Relaxed structures from a DFT study of interstitial Au in YOF (R-3m)

They can include metastable forms and reference structures, such as a clean host or a free molecule. Learned potentials proposed many of the starting structures, and made any amorphous part.

A periodic cell (AuF44O44Y44, charge +3), relaxed in r2SCAN:
133
Lattice="-1.8981 -1.0959 12.5995 -11.3886 2.1917 -6.2998 3.7962 -10.9587 -6.2998" pbc="T T T"
O -7.593 -8.768 -10.319
O -5.678 -7.683 -8.595
O -7.591 -4.382 -8.58
Y -7.577 -8.763 -8.046
Y -3.801 -8.775 -8.048
Y -5.7 -5.5 -8.045
F -1.824 -9.924 -7.048
F -7.561 -6.56 -6.962
F -3.788 -6.593 -6.977
F -9.487 -3.257 -6.974
F -7.545 -8.764 -5.633
F -3.743 -8.772 -5.625
F -0.007 -8.748 -5.622
F -9.521 -5.483 -5.635
F -7.58 -2.147 -5.562
F -9.494 1.064 -5.625
F -5.634 -5.494 -5.548
F -1.971 -5.419 -5.55
Y -5.926 -3.422 -4.661
Y -1.881 -9.855 -4.551
Y 1.904 -9.842 -4.555
Y -7.605 -6.619 -4.57
Y -3.787 -6.648 -4.577
Y 0.005 -6.567 -4.551
Y -9.562 -3.286 -4.561
Y -7.654 0.027 -4.585
O -5.672 -7.694 -4.012
O 1.883 -7.659 -4.005
O -1.897 -7.65 -4.005
O -7.695 -4.439 -4.029
O -3.842 -4.076 -3.964
O -5.452 -1.292 -3.965
O -9.508 -1.086 -4.013
Au -3.796 -2.192 -3.15
O -5.675 -9.868 -2.295
O -1.882 -9.83 -2.318
O 1.924 -9.845 -2.299
O -7.592 -6.592 -2.292
O -3.817 -6.542 -2.318
O 0.011 -6.547 -2.285
O -9.521 -3.286 -2.297
O -2.141 -3.092 -2.336
O -3.751 -0.308 -2.337
O -7.566 -0.053 -2.334
O -11.387 0.009 -2.303
O -5.847 -3.379 -2.201
Y 0.032 -10.935 -1.768
Y -5.712 -7.707 -1.73
Y -1.881 -7.669 -1.732
Y 1.91 -7.671 -1.723
Y -9.478 -7.627 -1.73
Y -7.689 -4.427 -1.697
Y 0.062 -4.41 -1.715
Y -9.532 -1.105 -1.736
Y -1.666 -0.962 -1.639
Y -3.936 -4.511 -1.516
Y -5.871 -1.153 -1.523
F -7.562 -8.764 -0.665
F -3.783 -8.788 -0.68
F -0.014 -8.734 -0.715
F -9.538 -5.482 -0.666
F -1.912 -5.389 -0.747
F -0.013 -2.236 -0.739
F -9.444 1.072 -0.704
F -5.735 -5.563 -0.626
F -7.677 -2.189 -0.629
F -3.947 -2.293 -0.507
F 0.041 -10.875 0.626
F -1.877 -1.075 0.646
F -9.521 -7.687 0.662
F -5.68 -7.704 0.715
F -1.912 -7.65 0.68
F -3.813 -4.48 0.746
F -7.613 -4.399 0.692
F -0.021 -4.387 0.674
F -9.502 -1.094 0.702
F -5.763 -1.063 0.741
Y -7.604 -8.767 1.723
Y -3.814 -8.769 1.732
Y 0.018 -8.73 1.73
Y -9.505 -5.483 1.746
Y -11.347 -2.182 1.736
Y -0.011 -2.188 1.741
Y -9.464 1.076 1.722
Y -5.726 -5.503 1.768
Y -1.913 -5.488 1.758
Y -7.606 -2.207 1.769
Y -3.801 -2.188 1.767
O -5.706 -9.891 2.286
O -1.878 -9.896 2.318
O 1.897 -9.846 2.292
O -7.619 -6.593 2.298
O -3.812 -6.607 2.318
O -0.02 -6.57 2.295
O -9.492 -3.296 2.303
O -5.696 -3.296 2.273
O -1.905 -3.279 2.275
O -11.358 -0.002 2.297
O -7.587 0.001 2.302
O -3.779 0.005 2.275
O -3.797 -8.788 4.005
O -0.023 -8.743 4.012
O -5.711 -5.485 4.024
O -1.904 -5.48 3.998
O -11.371 -2.201 4.013
O -7.586 -2.2 4.025
O -3.794 -2.184 4.026
Y -5.69 -3.291 4.533
Y -1.885 -3.272 4.531
Y -7.578 0.009 4.542
Y -1.907 -9.789 4.577
Y -3.813 -6.583 4.551
Y -0.026 -6.555 4.578
Y -9.48 -3.291 4.558
Y -11.318 -0.002 4.561
F -0.062 -10.945 5.548
F -1.951 -7.667 5.626
F -3.728 -4.418 5.559
F 0.011 -4.385 5.598
F -9.469 -1.092 5.625
F -1.878 -1.079 5.607
F -5.678 -0.998 5.553
F -7.613 -4.404 5.654
F -5.541 -3.186 6.806
F -1.814 -3.289 6.928
F -0.047 -6.551 7.004
F -7.579 -0.09 7.047
Y -3.619 -4.326 7.823
Y -5.555 -0.968 7.816
Y -1.801 -1.052 7.997
O -3.643 -2.1 8.502
O -1.924 -5.426 8.634
O -1.796 -1.04 10.329

A periodic cell (AuF44O44Y44, charge +1), relaxed in r2SCAN:
133
Lattice="-1.8981 -1.0959 12.5995 -11.3886 2.1917 -6.2998 3.7962 -10.9587 -6.2998" pbc="T T T"
O -7.601 -8.765 -10.311
O -5.669 -7.696 -8.611
O -7.595 -4.383 -8.385
Y -7.6 -8.809 -8.053
Y -5.559 -5.555 -8.056
Y -3.775 -8.777 -8.034
F -1.892 -9.864 -6.981
F -7.605 -6.801 -6.992
F -3.726 -6.61 -7.028
F -9.695 -3.181 -6.979
Au -7.594 -4.381 -6.301
F -7.593 -8.843 -5.58
F -3.804 -8.767 -5.619
F 0.016 -8.757 -5.606
F -5.507 -5.602 -5.618
F -1.892 -5.479 -5.61
F -7.58 -1.961 -5.617
F -9.494 1.112 -5.607
Y -1.905 -9.87 -4.573
Y 1.888 -9.875 -4.577
Y -3.768 -6.596 -4.551
Y -0.01 -6.573 -4.574
Y -7.595 -6.731 -4.547
Y -9.629 -3.211 -4.544
Y -5.559 -3.205 -4.547
Y -7.588 0.042 -4.548
O -7.594 -4.379 -4.217
O -5.694 -7.702 -3.989
O -1.889 -7.687 -4.014
O 1.921 -7.659 -3.983
O -3.764 -4.371 -3.993
O -9.517 -1.072 -3.991
O -5.661 -1.069 -3.983
O -1.918 -9.869 -2.31
O 1.861 -9.89 -2.318
O -5.697 -9.848 -2.297
O -3.804 -6.575 -2.293
O -0.038 -6.59 -2.312
O -7.6 -6.54 -2.314
O -9.467 -3.308 -2.314
O -5.721 -3.3 -2.318
O -1.913 -3.274 -2.289
O -11.397 -0.024 -2.293
O -7.588 -0.002 -2.29
O -3.785 0.004 -2.274
Y 1.759 -7.754 -1.754
Y -0.034 -4.365 -1.752
Y -9.502 -7.677 -1.722
Y -5.692 -7.673 -1.728
Y -1.922 -7.683 -1.736
Y -7.591 -4.381 -1.724
Y -3.791 -4.388 -1.729
Y -9.49 -1.09 -1.728
Y -5.687 -1.085 -1.724
Y -1.895 -1.091 -1.729
F -3.808 -8.757 -0.68
F -0.072 -8.81 -0.727
F -7.595 -8.74 -0.691
F -9.489 -5.476 -0.659
F -5.702 -5.472 -0.696
F -1.908 -5.481 -0.691
F -7.594 -2.2 -0.697
F -3.815 -2.203 -0.695
F 0.003 -2.194 -0.684
F -9.492 1.08 -0.694
F 0.001 -10.959 0.689
F 1.7 -7.787 0.688
F -9.493 -7.663 0.696
F -5.715 -7.654 0.694
F -1.896 -7.674 0.689
F -7.596 -4.387 0.658
F -3.807 -4.387 0.68
F -0.074 -4.347 0.729
F -9.491 -1.124 0.69
F -5.707 -1.104 0.676
F -1.907 -1.096 0.679
Y -7.597 -8.773 1.727
Y -3.791 -8.765 1.736
Y -9.496 -5.482 1.722
Y -5.685 -5.477 1.721
Y -1.927 -5.473 1.738
Y -11.396 -2.192 1.726
Y -7.583 -2.188 1.721
Y -3.799 -2.189 1.722
Y -0.025 -2.182 1.733
Y -9.487 1.073 1.737
Y -0.032 -8.786 1.759
O -1.908 -9.87 2.304
O 1.892 -9.9 2.317
O -5.689 -9.839 2.291
O -7.621 -6.555 2.313
O -3.797 -6.58 2.282
O -0.036 -6.562 2.317
O -9.487 -3.322 2.31
O -5.699 -3.29 2.279
O -1.923 -3.279 2.297
O -11.39 -0.017 2.296
O -7.598 -0.005 2.276
O -3.811 -0.006 2.272
O -3.775 -8.776 4.002
O 0.002 -8.765 4.019
O -5.659 -5.495 3.978
O -1.899 -5.476 4.015
O -11.393 -2.166 3.991
O -7.588 -2.16 3.984
O -3.79 -2.186 3.995
Y -5.664 -3.271 4.539
Y -9.491 -3.132 4.544
Y -1.898 -9.867 4.576
Y -3.77 -6.583 4.559
Y -0.012 -6.579 4.577
Y -1.906 -3.29 4.562
Y -11.396 0.021 4.563
Y -7.592 0.023 4.559
Y -3.821 -0.019 4.554
F 0.009 -10.952 5.622
F -1.89 -7.67 5.617
F -3.802 -4.383 5.609
F 0.017 -4.401 5.605
F -7.385 -4.287 5.614
F -5.698 -1.096 5.609
F -1.904 -1.099 5.609
F -9.494 -1.017 5.576
F 0.004 -6.583 6.992
F -1.89 -3.299 6.977
F -5.626 -3.243 7.026
F -7.589 0.003 6.988
Y -3.777 -4.373 8.033
Y -5.672 -1.078 8.044
Y -1.902 -1.12 8.04
O -1.895 -5.481 8.591
O -3.779 -2.187 8.608
O -1.897 -1.094 10.324

A periodic cell (AuF44O44Y44, atomic moments summing to 0.9 μB), relaxed in r2SCAN:
133
Lattice="-1.8981 -1.0959 12.5995 -11.3886 2.1917 -6.2998 3.7962 -10.9587 -6.2998" pbc="T T T"
O -7.594 -8.773 -10.316
O -7.592 -4.385 -8.681
O -5.675 -7.686 -8.619
Y -7.597 -8.801 -8.057
Y -5.611 -5.523 -8.085
Y -3.783 -8.764 -8.037
F -1.902 -9.861 -6.985
F -7.607 -6.814 -7.007
F -3.735 -6.603 -7.044
F -9.699 -3.164 -6.995
Au -7.591 -4.382 -6.3
F -7.592 -8.825 -5.56
F -3.803 -8.759 -5.619
F -0.004 -8.774 -5.629
F -5.488 -5.607 -5.603
F -1.904 -5.478 -5.612
F -7.58 -1.952 -5.591
F -9.485 1.088 -5.602
Y -5.697 -9.87 -4.562
Y -1.904 -9.87 -4.575
Y 1.889 -9.876 -4.583
Y -0.011 -6.577 -4.58
Y -7.591 -6.667 -4.514
Y -3.769 -6.592 -4.543
Y -9.573 -3.244 -4.513
Y -5.615 -3.237 -4.513
Y -7.589 0.034 -4.54
O -5.69 -7.691 -3.98
O -1.885 -7.691 -4.014
O 1.883 -7.682 -4.036
O -3.773 -4.373 -3.979
O -9.51 -1.082 -3.978
O -5.667 -1.076 -3.97
O -7.593 -4.382 -3.917
O -5.693 -9.853 -2.297
O -1.913 -9.875 -2.312
O 1.871 -9.882 -2.328
O -7.592 -6.591 -2.26
O -3.79 -6.578 -2.282
O -0.025 -6.587 -2.32
O -9.508 -3.281 -2.261
O -5.68 -3.277 -2.261
O -1.912 -3.27 -2.285
O -11.4 -0.023 -2.289
O -7.591 0.006 -2.282
O -3.784 0.004 -2.27
Y 1.819 -7.722 -1.784
Y -0.028 -4.368 -1.755
Y -9.496 -7.682 -1.716
Y -5.685 -7.68 -1.72
Y -1.902 -7.686 -1.738
Y -7.591 -4.382 -1.698
Y -3.787 -4.383 -1.718
Y -9.495 -1.087 -1.719
Y -5.686 -1.083 -1.715
Y -1.893 -1.09 -1.724
F -7.586 -8.776 -0.674
F -3.787 -8.773 -0.684
F -0.055 -8.805 -0.741
F -9.492 -5.48 -0.687
F -5.692 -5.474 -0.684
F -1.893 -5.482 -0.685
F -7.595 -2.19 -0.685
F -3.792 -2.186 -0.668
F 0.006 -2.201 -0.679
F -9.497 1.104 -0.695
F 0.001 -10.956 0.691
F 1.682 -7.783 0.707
F -9.488 -7.672 0.686
F -5.681 -7.67 0.676
F -1.887 -7.676 0.688
F -7.591 -4.383 0.689
F -3.792 -4.385 0.685
F -0.061 -4.355 0.746
F -9.497 -1.087 0.676
F -5.702 -1.096 0.68
F -1.894 -1.099 0.687
Y -7.588 -8.776 1.721
Y -3.788 -8.768 1.732
Y -9.492 -5.481 1.7
Y -5.678 -5.48 1.719
Y -1.909 -5.473 1.745
Y -11.398 -2.183 1.722
Y -7.587 -2.181 1.718
Y -3.793 -2.188 1.727
Y -0.013 -2.196 1.739
Y -0.029 -8.785 1.764
O -1.912 -9.877 2.3
O 1.893 -9.889 2.326
O -5.683 -9.839 2.29
O -7.576 -6.582 2.262
O -3.787 -6.583 2.281
O -0.03 -6.566 2.329
O -9.492 -3.272 2.262
O -5.687 -3.283 2.277
O -1.919 -3.281 2.303
O -11.391 -0.01 2.298
O -7.598 0.003 2.273
O -3.808 -0.005 2.271
O -3.775 -8.774 3.998
O -0.007 -8.772 4.025
O -5.664 -5.49 3.972
O -1.907 -5.473 4.021
O -11.393 -2.173 3.983
O -7.588 -2.168 3.976
O -3.782 -2.178 4.001
Y -5.665 -3.27 4.537
Y -9.492 -3.195 4.516
Y -1.902 -9.868 4.574
Y -3.785 -6.582 4.557
Y -0.016 -6.575 4.583
Y -1.906 -3.287 4.569
Y -11.386 0.006 4.565
Y -7.594 0.009 4.555
Y -3.81 -0.005 4.554
F 0.006 -10.96 5.622
F -1.903 -7.671 5.617
F -3.808 -4.38 5.614
F -0.013 -4.384 5.625
F -7.372 -4.273 5.598
F -5.695 -1.099 5.611
F -1.898 -1.087 5.615
F -9.491 -1.037 5.562
F -0.004 -6.58 6.985
F -1.907 -3.281 6.985
F -5.638 -3.249 7.044
F -7.593 -0.008 6.986
Y -3.793 -4.37 8.039
Y -5.681 -1.092 8.048
Y -1.897 -1.105 8.047
O -1.905 -5.477 8.584
O -3.78 -2.181 8.614
O -1.893 -1.1 10.329

A periodic cell (AuF44O44Y44, charge +2, atomic moments summing to 0.9 μB), relaxed in r2SCAN:
133
Lattice="-1.8981 -1.0959 12.5995 -11.3886 2.1917 -6.2998 3.7962 -10.9587 -6.2998" pbc="T T T"
O -7.599 -8.763 -10.311
O -5.675 -7.698 -8.61
O -7.593 -4.384 -8.357
Y -5.538 -5.57 -8.093
Y -7.599 -8.805 -8.047
Y -3.773 -8.784 -8.03
F -1.89 -9.864 -6.977
F -7.605 -6.71 -6.966
F -3.751 -6.599 -7.011
F -9.602 -3.218 -6.957
Au -7.592 -4.382 -6.3
F -7.591 -8.817 -5.59
F -3.802 -8.766 -5.614
F 0.017 -8.753 -5.599
F -5.589 -5.555 -5.64
F -1.894 -5.48 -5.61
F -7.58 -2.054 -5.638
F -9.492 1.11 -5.612
Y -1.899 -9.865 -4.567
Y 1.888 -9.882 -4.585
Y -3.77 -6.596 -4.552
Y -0.016 -6.567 -4.58
Y -7.587 0.038 -4.551
Y -7.593 -6.756 -4.507
Y -9.648 -3.197 -4.505
Y -5.536 -3.191 -4.507
O -7.592 -4.379 -4.243
O -5.688 -7.698 -3.985
O -1.896 -7.676 -4.01
O 1.93 -7.653 -3.991
O -3.766 -4.378 -3.991
O -9.509 -1.069 -3.989
O -5.669 -1.068 -3.983
O -5.694 -9.852 -2.29
O -1.908 -9.861 -2.299
O 1.871 -9.891 -2.316
O -3.805 -6.574 -2.29
O -0.032 -6.581 -2.309
O -7.599 -6.532 -2.304
O -9.456 -3.311 -2.304
O -5.726 -3.305 -2.307
O -1.902 -3.284 -2.289
O -11.391 -0.011 -2.291
O -7.586 -0.004 -2.287
O -3.788 0.006 -2.278
Y 1.74 -7.767 -1.791
Y -9.512 -7.681 -1.719
Y -5.685 -7.677 -1.715
Y -1.924 -7.677 -1.73
Y -7.587 -4.38 -1.682
Y -3.781 -4.393 -1.719
Y -0.028 -4.364 -1.747
Y -9.487 -1.08 -1.716
Y -5.685 -1.076 -1.713
Y -1.897 -1.094 -1.732
F -3.807 -8.755 -0.677
F -0.045 -8.794 -0.711
F -7.597 -8.74 -0.695
F -9.489 -5.476 -0.654
F -5.698 -5.475 -0.686
F -1.902 -5.479 -0.688
F -7.591 -2.196 -0.687
F -3.813 -2.206 -0.698
F 0.004 -2.194 -0.685
F -9.491 1.082 -0.687
F 0.001 -10.956 0.69
F -9.493 -7.666 0.688
F -5.718 -7.657 0.699
F -1.894 -7.671 0.69
F 1.78 -7.729 0.664
F -7.593 -4.386 0.656
F -3.804 -4.387 0.683
F -0.046 -4.359 0.713
F -9.486 -1.122 0.697
F -5.702 -1.102 0.681
F -1.906 -1.095 0.678
Y -7.597 -8.783 1.718
Y -3.793 -8.765 1.74
Y -9.496 -5.483 1.683
Y -5.677 -5.474 1.719
Y -1.928 -5.474 1.737
Y -11.4 -2.186 1.715
Y -7.571 -2.181 1.72
Y -3.797 -2.189 1.724
Y -0.024 -2.175 1.731
Y -9.48 1.069 1.74
Y -0.029 -8.781 1.753
O -5.692 -9.852 2.291
O -1.899 -9.86 2.303
O 1.887 -9.892 2.313
O -7.628 -6.552 2.305
O -3.798 -6.577 2.286
O -0.031 -6.566 2.316
O -9.484 -3.33 2.303
O -5.699 -3.293 2.283
O -1.912 -3.281 2.294
O -11.389 -0.01 2.292
O -7.59 -0.004 2.285
O -3.805 -0.006 2.279
O -3.783 -8.774 4.007
O 0.005 -8.762 4.019
O -5.663 -5.489 3.984
O -1.896 -5.477 4.015
O -11.395 -2.165 3.988
O -7.582 -2.164 3.989
O -3.796 -2.194 3.998
Y -5.665 -3.274 4.549
Y -9.49 -3.106 4.507
Y -1.898 -9.865 4.577
Y -3.767 -6.581 4.564
Y -0.017 -6.581 4.582
Y -1.902 -3.289 4.561
Y -11.4 0.027 4.561
Y -7.584 0.027 4.566
Y -3.819 -0.025 4.559
F 0.006 -10.953 5.62
F -1.891 -7.668 5.618
F -3.801 -4.384 5.612
F 0.022 -4.397 5.602
F -7.469 -4.332 5.638
F -5.696 -1.098 5.611
F -1.903 -1.098 5.61
F -9.493 -1.043 5.591
F 0.003 -6.579 6.987
F -5.649 -3.259 7.012
F -1.888 -3.299 6.977
F -7.588 0.003 6.991
Y -3.771 -4.378 8.031
Y -5.672 -1.071 8.042
Y -1.907 -1.123 8.035
O -1.89 -5.481 8.59
O -3.787 -2.193 8.6
O -1.901 -1.092 10.317

A periodic cell (AuF44O44Y44, charge +4, atomic moments summing to 0.9 μB), relaxed in r2SCAN:
133
Lattice="-1.8981 -1.0959 12.5995 -11.3886 2.1917 -6.2998 3.7962 -10.9587 -6.2998" pbc="T T T"
O -7.578 -8.764 -10.294
O -5.697 -7.661 -8.61
O -7.606 -4.387 -8.606
Y -3.829 -8.713 -8.055
Y -5.709 -5.489 -8.073
Y -7.578 -8.758 -8.034
F -1.825 -9.85 -7.026
F -3.813 -6.573 -6.99
F -9.482 -3.284 -6.977
F -7.545 -6.554 -6.943
F -7.6 -8.759 -5.591
F -3.753 -8.761 -5.63
F 0.017 -8.77 -5.609
F -9.465 -5.463 -5.574
F -1.971 -5.493 -5.573
F -7.625 -2.16 -5.627
F -9.498 1.092 -5.623
F -5.61 -5.442 -5.548
Y -5.861 -3.307 -4.797
Y -5.671 -9.875 -4.591
Y -3.787 -6.671 -4.587
Y -7.585 -6.58 -4.559
Y -7.668 0.051 -4.589
Y -1.873 -9.863 -4.536
Y 1.913 -9.854 -4.527
Y 0.032 -6.63 -4.545
Y -9.533 -3.276 -4.547
O -5.677 -1.097 -4.058
O -5.679 -7.68 -4.025
O -1.894 -7.678 -3.996
O 1.901 -7.682 -3.99
O -7.569 -4.347 -3.961
O -3.771 -4.071 -3.979
O -9.489 -1.091 -3.992
Au -3.796 -2.192 -3.15
O -5.696 -9.855 -2.311
O -1.878 -9.853 -2.299
O 1.919 -9.855 -2.274
O -7.603 -6.575 -2.294
O 0.018 -6.594 -2.271
O -3.786 -6.54 -2.33
O -9.515 -3.291 -2.271
O -5.436 -3.105 -2.323
O -3.821 -0.312 -2.321
O -11.388 0.003 -2.281
O -7.627 0.031 -2.291
O -1.915 -3.286 -2.24
Y -9.497 -7.666 -1.74
Y -5.709 -7.694 -1.748
Y -1.867 -7.705 -1.72
Y 1.923 -7.679 -1.709
Y -7.683 -4.428 -1.706
Y 0.076 -4.435 -1.711
Y -9.537 -1.092 -1.724
Y -3.737 -4.542 -1.498
Y -1.731 -1.076 -1.502
Y -5.886 -0.977 -1.548
F -7.618 -8.784 -0.725
F -3.797 -8.738 -0.714
F -9.482 -5.489 -0.708
F -1.864 -5.508 -0.66
F -5.716 -5.39 -0.746
F -7.558 -2.253 -0.738
F 0.034 -2.223 -0.673
F -9.489 1.113 -0.679
F 0.013 -8.808 -0.638
F -3.714 -2.24 -0.496
F -9.538 -7.694 0.643
F -5.707 -7.631 0.638
F 0.022 -11.05 0.746
F -1.897 -7.701 0.714
F -3.79 -4.467 0.742
F -7.609 -4.388 0.676
F 0.005 -4.393 0.694
F -9.452 -1.115 0.658
F -5.728 -1.065 0.697
F -1.825 -1.063 0.738
Y -7.617 -8.759 1.708
Y -3.827 -8.733 1.72
Y 0.015 -8.745 1.748
Y -9.505 -5.489 1.733
Y -5.725 -5.484 1.747
Y -11.342 -2.196 1.723
Y -1.89 -5.497 1.779
Y -7.596 -2.203 1.75
Y -3.787 -2.196 1.782
Y 0.009 -2.192 1.771
O -1.908 -9.898 2.329
O 1.909 -9.864 2.294
O -5.712 -9.844 2.271
O -7.614 -6.584 2.273
O -3.816 -6.586 2.298
O 0.001 -6.584 2.311
O -9.491 -3.291 2.28
O -5.693 -3.283 2.259
O -1.892 -3.292 2.3
O -11.364 0.002 2.271
O -7.586 0.008 2.28
O -3.778 -0.008 2.3
O -3.801 -8.761 3.996
O -0.015 -8.759 4.025
O -5.712 -5.473 3.999
O -1.904 -5.488 4.021
O -11.39 -2.197 3.992
O -7.598 -2.188 3.999
O -3.798 -2.197 4.041
Y -3.821 -6.576 4.536
Y -9.499 -3.287 4.529
Y -5.703 -3.285 4.518
Y -1.894 -3.277 4.549
Y -11.346 -0.012 4.547
Y -7.601 0.017 4.521
Y -1.907 -9.767 4.587
Y -0.023 -6.564 4.591
Y -3.766 0.004 4.552
F -0.083 -10.996 5.549
F -1.941 -7.678 5.629
F -7.666 -4.417 5.561
F -3.764 -4.415 5.603
F -0.037 -4.364 5.641
F -9.495 -1.087 5.604
F -1.88 -1.091 5.623
F -5.7 -1.012 5.558
F -5.777 -3.238 6.795
F -0.002 -6.593 6.979
F -1.932 -3.226 7.036
F -7.627 0.029 6.96
Y -3.604 -4.503 7.848
Y -5.754 -0.938 7.798
Y -1.807 -1.052 8.005
O -1.863 -5.511 8.591
O -4.053 -2.375 8.623
O -1.921 -1.133 10.261

A periodic cell (AuF44O44Y44, charge +5, atomic moments summing to 1.8 μB), relaxed in r2SCAN with forces of up to 0.20 eV/Å left:
133
Lattice="-1.8981 -1.0959 12.5995 -11.3886 2.1917 -6.2998 3.7962 -10.9587 -6.2998" pbc="T T T"
O -7.636 -8.744 -10.258
O -5.637 -7.677 -8.579
O -7.486 -4.435 -8.641
Y -7.611 -8.766 -8.004
Y -3.772 -8.762 -7.999
Y -5.613 -5.498 -7.874
F -1.715 -9.954 -7.136
F -9.394 -3.343 -7.067
F -7.57 -6.558 -6.979
F -3.778 -6.576 -6.951
F -3.717 -8.811 -5.7
F -0.008 -8.762 -5.62
F -7.595 -8.72 -5.601
F -9.493 -5.476 -5.613
F -5.693 -5.47 -5.562
F -1.911 -5.474 -5.595
F -7.629 -2.215 -5.586
F -9.575 1.012 -5.55
Y -5.678 -9.842 -4.655
Y -1.885 -9.851 -4.568
Y -3.773 -6.568 -4.562
Y -0.018 -6.593 -4.555
Y -7.595 -6.525 -4.559
Y -5.701 -3.268 -4.551
Y 1.852 -9.833 -4.524
Y -9.515 -3.315 -4.545
Y -7.707 -0.149 -4.511
O -5.668 -7.7 -4.003
O -1.906 -7.675 -4.003
O 1.877 -7.639 -3.98
O -7.598 -4.365 -3.983
O -3.817 -4.368 -4.009
O -5.737 -1.03 -4.035
O -9.536 -1.147 -3.945
O -3.639 -0.112 -2.435
O -1.928 -9.852 -2.283
O 1.885 -9.864 -2.268
O -7.61 -6.555 -2.282
O -0.008 -6.604 -2.263
O -3.774 -6.488 -2.33
O -5.698 -3.245 -2.301
O -1.845 -3.245 -2.304
O -11.4 0.014 -2.257
O -7.632 0.043 -2.291
O -9.531 -3.269 -2.235
O -5.712 -9.805 -2.046
Y -5.667 -7.443 -1.795
Y -9.521 -7.658 -1.741
Y 1.872 -7.71 -1.717
Y -1.9 -7.645 -1.73
Y -7.621 -4.355 -1.729
Y 0.007 -4.439 -1.726
Y -3.782 -4.324 -1.725
Y -9.544 -1.097 -1.68
Y -5.754 -1.137 -1.731
Y -1.788 -1.185 -1.425
F -9.514 -5.48 -0.699
F -5.665 -5.381 -0.72
F -1.915 -5.447 -0.687
F -7.589 -2.178 -0.702
F -3.796 -2.124 -0.659
F -7.854 -8.859 -0.645
F -0.002 -8.831 -0.645
F -3.818 -8.436 -0.579
F 0.019 -2.221 -0.616
F -9.506 1.123 -0.646
Au -5.744 -9.771 0.008
F -0.009 -11.135 0.746
F -9.545 -7.608 0.728
F -1.836 -7.642 0.723
F -6.109 -7.399 0.722
F -7.62 -4.396 0.694
F 0.03 -4.408 0.675
F -3.811 -4.335 0.702
F -9.503 -1.108 0.675
F -5.738 -1.07 0.686
F -1.894 -1.085 0.813
Y -9.614 -5.402 1.614
Y 0.017 -8.734 1.74
Y -1.885 -5.441 1.727
Y -11.42 -2.186 1.746
Y -7.62 -2.202 1.697
Y -7.799 -8.659 1.836
Y -3.649 -8.637 1.803
Y -5.691 -5.385 1.753
Y -3.826 -2.174 1.767
Y -0.019 -2.215 1.816
O -5.7 -9.804 2.064
O -1.895 -9.85 2.316
O 1.908 -9.822 2.305
O -0.003 -6.575 2.311
O -3.812 -6.523 2.279
O -9.545 -3.275 2.289
O -5.712 -3.259 2.302
O -1.912 -3.279 2.315
O -7.65 0.026 2.273
O -3.819 0.02 2.316
O -11.324 0.054 2.29
O -7.807 -6.445 2.478
O -3.812 -8.757 4.008
O -0.001 -8.75 4.02
O -5.689 -5.483 4.019
O -1.909 -5.465 4.002
O -11.417 -2.196 4.005
O -7.593 -2.219 3.96
O -3.813 -2.185 4.024
Y -7.518 -0.088 4.444
Y -9.48 -3.274 4.548
Y -11.526 -0.071 4.497
Y -1.852 -9.786 4.584
Y -3.782 -6.537 4.577
Y -0.028 -6.548 4.565
Y -5.684 -3.304 4.568
Y -1.934 -3.275 4.558
Y -3.793 0.002 4.566
F -5.728 -1.109 5.534
F -0.006 -10.982 5.631
F -1.92 -7.68 5.605
F -3.765 -4.391 5.639
F -9.454 -1.2 5.622
F -1.868 -1.104 5.635
F -7.569 -4.353 5.657
F -0.156 -4.285 5.718
F -7.507 0.165 6.827
F -0.043 -6.543 6.955
F -5.568 -3.197 7.035
F -2.237 -3.069 7.335
Y -5.881 -0.981 7.796
Y -3.831 -4.513 8.045
Y -1.792 -0.965 7.998
O -1.907 -5.513 8.585
O -4.537 -1.863 9.222
O -1.982 -1.185 10.216

A periodic cell (AuF22O22Y22, charge +3), relaxed in r2SCAN with forces of up to 0.16 eV/Å left:
67
Lattice="7.5924 -6.5752 0 -7.5924 -2.1917 6.2998 -1.8981 -7.6711 -6.2998" pbc="T T T"
F -0.026 -8.836 -5.761
Y 1.84 -9.869 -4.668
Y 3.799 -13.101 -4.622
Y -1.926 -9.816 -4.556
O -0.001 -10.913 -4.012
O 3.673 -10.892 -3.989
O -1.87 -7.659 -4.048
O 1.843 -7.74 -4.022
O 0.042 -6.175 -2.58
O 5.734 -9.817 -2.393
O -3.765 -6.528 -2.382
O -0.034 -13.175 -2.345
O -1.904 -9.81 -2.268
O 1.768 -9.826 -2.05
Y -0.15 -11.083 -1.838
Y 3.87 -10.984 -1.77
Y -3.86 -10.919 -1.777
Y -5.7 -7.654 -1.808
Y -2 -7.624 -1.789
Y 5.688 -7.605 -1.807
Y 1.953 -7.486 -1.813
Y -0.013 -4.146 -1.526
F -7.629 -8.767 -0.787
F -3.866 -8.728 -0.773
F 3.881 -8.702 -0.789
F -0.046 -7.933 -0.799
F 1.856 -5.358 -0.763
F 2.043 -12.247 -0.745
F -5.714 -12.014 -0.716
F -1.983 -11.998 -0.737
F -1.845 -5.426 -0.733
F -0.06 -2.056 -0.7
Au 1.617 -9.857 -0.01
F -3.85 -10.923 0.644
F 3.78 -4.36 0.631
F -1.878 -14.174 0.698
F -5.754 -7.722 0.693
F -2.033 -7.611 0.652
F 5.69 -7.597 0.66
F 2.05 -7.43 0.658
F -3.724 -4.394 0.699
F 0.005 -4.287 0.72
F -0.051 -11.989 0.922
Y -7.619 -8.957 1.446
Y -2.092 -11.998 1.684
Y -3.836 -8.745 1.671
Y 3.879 -8.639 1.672
Y -0.174 -8.529 1.717
Y -5.597 -5.607 1.719
Y -1.92 -5.407 1.726
Y 1.923 -5.436 1.698
O 1.747 -9.835 2.022
O -1.913 -9.827 2.174
O -3.778 -6.583 2.289
O -0.034 -6.457 2.257
O 3.843 -6.504 2.283
O -1.895 -3.208 2.273
O -7.492 -7.21 2.743
O -3.781 -8.703 3.937
O -0.026 -8.69 3.915
O -5.738 -5.366 3.922
O -3.886 -2.199 3.889
O -1.935 -5.419 3.975
Y -3.796 -6.513 4.543
Y -0.055 -6.515 4.54
Y -5.75 -3.23 4.452
F -1.896 -7.616 5.571
